Crystal, Symmetry, Case, Theory, Result, measured
CdMg3SeTe3, "Pmm2, No. 25", "neutral Te vacancy (VTe) (next to 1 Cd and 3 Mg), 32 atoms per supercell", r2SCAN meta-GGA, calculated largest spacing between adjacent energy levels near the Fermi level 2.280 eV; calculated energy separation between the highest filled and lowest empty states 2.280 eV, -
BiSbS2I2, "Pmn21, No. 31", "2D sheet, layer count 2", HSE06 hybrid DFT, calculated band gap 2.27 eV, -
PdSn4, "Ccce, No. 68", -, PET-OMAD-S (machine-learned potential), V/N 23.5 Å³/atom, volume = 23.55 Å³/atom (diffraction)
TiNbAl6 (010), "C2/m, No. 12", 7.7 Å thin film, DFT (PBE), calculated band gap 0.00 eV, -
LaAl2Ge2, P-3m1, -, DFT (PBEsol), density of states within about 0.2 eV of the Fermi energy 0.370 states/eV per atom, -
InGa2Al3P6, "Cm, No. 8", -, PET-OMat-S (machine-learned potential), bulk modulus 75 GPa, -
HfZr2N3 (110), "I4/mmm, No. 139", 9.1 Å thin film, DFT (PBEsol), γ_surf 1.68 J m-2, -
CaMg3H8, Immm, "neutral Mg vacancy (site 2 of 2), 24-atom cell, from the pure elements", DFT-LDA, formation enthalpy 3.50 eV, -
NiAl, -, "(110) film, about 12 Å thick, with Fe for the outermost Al", vdW-DF, calculated band gap 0.00 eV, -
K2PtH4, I4/mmm, "(100) surface, 8.5 Å film", DFT (PBEsol), valence band maximum below the vacuum level 5.00 eV, -
L10 NiFe, "P4/mmm, No. 123", -, DFT (PBEsol), magnetization M 1.60 μB/atom, "Fe0.5Ni0.5 (alloy, Fm-3m): saturation moment per atom = 1.56 μB (single crystal, 300 K, disordered, volume magnetization)"
MgZnO2 (110), "P4/mmm, No. 123", 6.4 Å thin film, DFT (PBE), calculated band gap 1.14 eV, "Mg0.5Zn0.5O (alloy): band gap = 4.5 eV (film, metastable solid solution)"